{"formula": "Ir₂Nb₃Ti₃", "sg": "Pmm2, no. 25", "xc": "r2SCAN meta-GGA", "lattice constant a [Å]": 5.082, "lattice constant b [Å]": 5.087, "cell parameter along the c axis [Å]": 5.046, "mass density [g cm⁻³]": 10.27, "mean nearest-neighbour distance [Å]": 2.602}
{"formula": "Zn₂SiO₄", "sg": "I-42m, no. 121", "case": "+1% uniaxial strain along [001]", "xc": "r2SCAN meta-GGA", "lattice constant a [Å]": 4.715, "cell parameter along the c axis [Å]": 7.778, "mass density [g cm⁻³]": 4.279, "mean nearest-neighbour distance [Å]": 1.731, "minimum distance from Zn to its nearest neighbors [Å]": 1.974, "maximum distance from Zn to its first-shell neighbors [Å]": 1.974, "measured": "unstrained Zn2SiO4 (willemite, R-3): density 3.9 g/cm³"}
{"formula": "α′-Ag3In", "sg": "Pm-3m", "case": "-0.5% uniaxial strain along [111]", "xc": "r2SCAN meta-GGA", "remark": "doubtful: the k-mesh, or the interpolation on it, may be too coarse", "lattice constant a [Å]": 4.188, "mass density [g cm⁻³]": 9.912, "mean nearest-neighbour distance [Å]": 2.954, "minimum distance from Ag to its nearest neighbors [Å]": 2.954, "maximum distance from Ag to its first-shell neighbors [Å]": 2.969, "average Poisson strain [%]": 0.232, "measured": "unstrained Ag3In (Pm-3m): a = 4.144 Å (diffraction)"}
{"formula": "TiCrSi₃C₅", "sg": "P3m1, no. 156", "xc": "r2SCAN meta-GGA", "lattice constant a [Å]": 3.139, "cell parameter along the c axis [Å]": 13.01, "mass density [g cm⁻³]": 3.653, "mean nearest-neighbour distance [Å]": 1.909, "minimum distance from Ti to its nearest neighbors [Å]": 1.984, "maximum distance from Ti to its first-shell neighbors [Å]": 2.093}
{"formula": "ordered In₀.₅Ga₀.₅S₀.₇₅Se₀.₂₅", "sg": "Cm, no. 8", "case": "+2% biaxial strain in the (100) plane", "xc": "r²SCAN+D3(BJ)", "lattice constant a [Å]": 16.07, "lattice constant b [Å]": 3.833, "cell parameter along the c axis [Å]": 6.659, "mass density [g cm⁻³]": 4.447, "mean nearest-neighbour distance [Å]": 2.404, "minimum distance from Ga to its nearest neighbors [Å]": 2.321}
{"formula": "Cs2LiAlCl6", "sg": "Fm-3m", "case": "+1.5% biaxial strain in the (111) plane", "xc": "HSE06 hybrid DFT", "lattice constant a [Å]": 10.23, "mass density [g cm⁻³]": 3.177, "mean nearest-neighbour distance [Å]": 2.644, "minimum distance from Al to its nearest neighbors [Å]": 2.357, "maximum distance from Al to its first-shell neighbors [Å]": 2.357, "strain perpendicular to the (111) plane [%]": -0.650}
{"formula": "In₂BiSbTe₆", "sg": "Cm, no. 8", "xc": "r²SCAN+D3(BJ)", "lattice constant a [Å]": 20.76, "lattice constant b [Å]": 4.292, "cell parameter along the c axis [Å]": 7.406, "mass density [g cm⁻³]": 6.728, "mean nearest-neighbour distance [Å]": 2.966, "interaxial angle β in the conventional cell [degrees]": 97.27}
{"formula": "In₂AgCuS₄", "sg": "I-4, no. 82", "xc": "HSE06 hybrid DFT", "lattice constant a [Å]": 5.707, "cell parameter along the c axis [Å]": 11.35, "mass density [g cm⁻³]": 4.756, "mean nearest-neighbour distance [Å]": 2.413}